First-principles data

GGA-PBE gives BiGeSbTe4 (I-4m2) (at 1 GPa) a change in volume of -2.400 %. HSE predicts that a nanosheet of AsI$_3$ has a calculated smallest direct gap of 2.944 eV. GGA-PBEsol predicts that a nanosheet of CuInP$_2$Se$_6$ (uniaxial Δa/a$_0$ = +2%, with a the shortest lattice vector) has a calculated smallest direct gap of 0.510 eV. In the lab, ZnS (P63mc) shows a band gap of 3.91 eV (2H, 2 K, gap at Gamma). GW (G0W0 from PBEsol) predicts that wurtzite ZnS has a calculated smallest direct gap of 3.392 eV. GGA-PBEsol predicts that monoclinic IrNiGeSi (Pm, no. 6) has a volume of 13.8 Å³ per atom. r²SCAN predicts that rhombohedral V$_3$NO$_7$ (R3m, no. 160) has a calculated gap between filled and empty bands at the mesh's k-points, which can be wider than the band gap (0 if under 0.1 eV) of 0.55 eV. GGA-PBE predicts that Sr2Ge2As3Cl3 (Cm) has a density of 3.864 g/cm³, a mean distance to the nearest neighbour of 2.706 Å, a lattice constant a of 15.77 Å, a lattice constant b of 4.433 Å, a lattice constant c of 8.823 Å and a β of the conventional cell of 114.8 °. GGA-PBE predicts that orthorhombic TiWO$_5$ (Pmc2$_1$, no. 26) (biaxial ε$_∥$ = -1%, (001) plane) has an energy relative to the unstrained cell of 0.961 meV/atom and a mean in-plane stress, positive in tension of -0.628 GPa. PBE+D3(BJ) gives trigonal ordered InSe$_{0.75}$S$_{0.25}$ (P3m1, no. 156) a calculated band gap of 0.45 eV. GGA-PBE gives tetragonal CoAgCu$_6$ (P4/mmm, no. 123) (biaxially strained by -3% in the (001) plane, cell otherwise fixed) a spin polarisation near the Fermi level of -58.42 %, a largest spin moment on one atom of 1.300 μB and an energy relative to the unstrained cell of 28.65 meV/atom. When InTe (Fm-3m) at ambient pressure is measured, the volume is 29.22 Å³/atom (diffraction). GGA-PBEsol gives rock-salt InTe (under an applied pressure of 1 GPa) a volume of 28.7 Å³ per atom. GGA-PBE gives hexagonal Pd$_2$Ge (P6$_3$/mmc, no. 194) (lattice parameters set to Co$_2$Ge values) a mean distance to the nearest neighbour of 2.374 Å and a mean distance from the Pd site to its first shell of neighbours of 2.569 Å. RPBE gives rhombohedral HfVWC$_2$ (R3m, no. 160) a calculated band gap of 0.00 eV. PBE+D3(BJ) gives hexagonal ordered W$_{0.5}$Mo$_{0.5}$Se$_2$ (P$\bar{6}$m2, no. 187) (biaxial ε$_∥$ = -1.2%, (0001) plane) a static dielectric constant of 14.0. rev-vdW-DF2 predicts that trigonal ordered GaTe$_{0.5}$Se$_{0.5}$ (P3m1, no. 156) (remark: doubtful: the gap is so narrow that the bands may be inverted) has a hole mass (harmonic mean over directions) of 0.193 m_e. When Co (Fm-3m) is measured, the saturation moment per atom is 1.7 μB (close-packed cubic). GGA-PBE gives fcc Co a net magnetic moment of 1.62 μB per atom. LDA predicts that SnGeSi3 (R3m) has a formation energy of 0.10 eV per atom. LDA gives Cs2PtCl3F3 (Fmm2, orthorhombic) (remark: doubtful: it includes the strain energy of another functional's geometry) a formation energy of -1.89 eV per atom. Experimentally, Ni4B3 (C2/c) has a volume of 8.52 Å³/atom (diffraction). PET-OMat-S (machine-learned potential) predicts that m-Ni$_4$B$_3$ has a volume of 8.5 Å³ per atom. GGA-PBEsol gives cubic MoCoSi (F$\bar{4}$3m, no. 216) an elastic constant C44 of 90.17 GPa, a largest spin moment on one atom of 0.333 μB, a Drude plasma energy (mean over directions) of 3.559 eV, a resistivity times mean free path, ρλ (mean over directions) of 9.360 10⁻¹⁶ Ω m², a Poisson's ratio (Hill average) of 0.323 and a longitudinal speed of sound in a polycrystal of 6.838 km/s. PET-OMat-S (machine-learned potential) predicts that Hf2Ti2AlN3 (P-3m1) (at 16 GPa) has a volume of 11.7 Å³ per atom. GGA-PBE gives trigonal HfSi$_2$CGe$_2$ (P3m1, no. 156) a volume of 16.7 Å³ per atom. GGA-PBE predicts that a nanosheet of NbSe$_2$ (under an in-plane biaxial strain of -1.5%) has a lowest optical phonon at the zone centre (negative if imaginary) of 127.0 cm⁻¹. MACE-MPA-0 (machine-learned potential) gives rhombohedral PbSnCl$_4$ (R$\bar{3}$m, no. 166) (biaxially strained by -3.6% in the (11$\bar{2}$0) plane, cell otherwise fixed) an energy relative to the unstrained cell of 22.84 meV/atom and a mean in-plane stress, positive in tension of -3.958 GPa. In the lab, unstrained LaCl3 (P63/m) shows a = 7.478, c = 4.375 Å. In the lab, unstrained LaCl3 (hexagonal, P63/m) shows a density of 3.842 g/cm³ (293 K). GGA-PBE gives hexagonal LaCl$_3$ (biaxial ε$_∥$ = -2.4%, (0001) plane) a lattice constant a of 7.410 Å, a lattice constant c of 4.467 Å, a density of 3.834 g/cm³, a mean distance to the nearest neighbour of 2.924 Å, a shortest distance from Cl to its first shell of neighbours of 2.924 Å and a longest distance from Cl to its first shell of neighbours of 3.435 Å. HSE06@PBE gives Sr2HfSnO6 (I4/m) a calculated smallest direct gap of 6.007 eV. GGA-PBEsol gives tetragonal Ni$_2$NH (P$\bar{4}$m2, no. 115) (under an applied pressure of 16 GPa) a lattice constant a of 2.547 Å, a lattice constant c of 4.620 Å, a density of 7.333 g/cm³, a mean distance to the nearest neighbour of 1.682 Å, a shortest distance from Ni to its first shell of neighbours of 1.643 Å and a longest distance from Ni to its first shell of neighbours of 1.800 Å. When unstrained TiN (Fm-3m) is measured, the density is 5.43 g/cm³ (theoretical density). GGA-PBE gives rock-salt TiN (Fm-3m) (+3.6% biaxial strain in the (001) plane) a density of 5.069 g/cm³, a mean distance to the nearest neighbour of 2.092 Å, a shortest distance from Ti to its first shell of neighbours of 2.092 Å, a longest distance from Ti to its first shell of neighbours of 2.201 Å and a strain normal to the (001) plane of -1.547 %. LDA gives Na2AgBi3S6 (C2/m) a mean electron effective mass of 0.21 electron masses. GGA-PBE predicts that tetragonal MgReSbBi (I4/mmm, no. 139) (lattice parameters set to LiReSbBi values) has a calculated band gap of 0.00 eV. GGA-PBE gives monoclinic In$_2$Sn$_5$ (C2/m, no. 12) (+1% [100] uniaxial strain) a density of states within about 0.2 eV of the Fermi level of 0.510 states/eV per atom. PBE+U predicts that triclinic LiNiIrO$_4$ (P1, no. 1) has a formation energy of -1.37 eV per atom.